Computed values

Task: estimate the LDA result for IrNi3Si4 in Pm (remark: doubtful: it includes the strain energy of another functional's geometry).
Answer: formation enthalpy -0.6 eV per atom

Q: What does GGA-PBE give for MAX-phase CGaTa2 (-0.5% strain applied along the [0001] axis)?
A: The strain averaged over the two transverse directions is 0.178 %.

Q: What does r²SCAN+D3(BJ) give for Ca2P in No. 166 (biaxially strained by -1% in the (0001) plane)?
A: The V/N is 34 Å3/atom.

Q: What does r²SCAN give for hafnium monocarbide in No. 156?
A: The calculated energy band gap is 1.0 eV.

Q: What does GGA-PBEsol give for CdMg4O6Zn in No. 10?
A: The V/N is 10 Å3/atom.

Q: What does PET-OMat-S (machine-learned potential) give for a sheet of CdSiS3 (remark: doubtful: it includes the strain energy of another functional's geometry)?
A: The formation enthalpy is -0.2 eV per atom.

Q: What does GGA-PBEsol give for CN2Nb3 in No. 164 (biaxially strained by -2.4% in the (0001) plane)?
A: The out-of-plane strain ε_⊥ for the (0001) orientation is 2.617 %.

Q: What does GGA-PBEsol give for AuB2LiSi2 in No. 164?
A: The V/N is 13 Å3/atom.

Q: What does GGA-PBEsol give for ZrSiO4 in I-4m2?
A: The V/N is 11 Å3/atom.
Measurements on ZrSiO4 (I41/amd) find a volume of 10.94 Å³/atom (diffraction).

Q: What does GGA-PBEsol give for CuSeTeV in No. 25?
A: The mass per unit volume is 5.655 g/cm3, the average distance from each atom to its closest neighbor is 2.429 Å, the a is 4.066 Å, the unit cell dimension b is 4.145 Å, the c lattice constant is 5.593 Å and the ⟨d_NN⟩ (Te site, 4-fold coordination) is 2.587 Å.

Q: What does PET-OMAD-S+D3(BJ) (machine-learned potential) give for Al2GaSb3 in No. 156 (biaxially strained by +2.4% in the (10-10) plane) (remark: without LO-TO splitting)?
A: The highest Γ-point phonon frequency is 319 cm⁻¹.

Task: estimate the r²SCAN+rVV10 result for Sn3GeO4 in Cm (remark: doubtful: it includes the strain energy of another functional's geometry).
Answer: formation enthalpy -1.2 eV per atom

Q: What does r²SCAN give for CuZn3O4 in C2/m (-0.5% biaxial strain in the (001) plane)?
A: The net magnetic moment μ is 0.1 μ_B/atom.

Task: estimate the GGA-PBEsol result for Pd3Bi2Te2 in R-3m.
Answer: DOS within ~0.2 eV of E_F 0.408 states/eV per atom, G_Hill 30.87 GPa, modulus of elasticity (Hill average) 82.80 GPa, elastic stiffness c11 120.8 GPa, elastic stiffness c12 56.07 GPa and elastic stiffness c13 71.67 GPa

Q: What does rev-vdW-DF2 give for MnTe4V in No. 187?
A: The DOS within ~0.2 eV of E_F is 0.664 states/eV per atom, the spin polarization around the Fermi energy is -47.61 % and the maximum local spin moment is 2.611 μ_B.

Q: What does MACE-MPA-0 (machine-learned potential) give for C5Si3Ti2 in No. 156?
A: The V/N is 12 Å3/atom.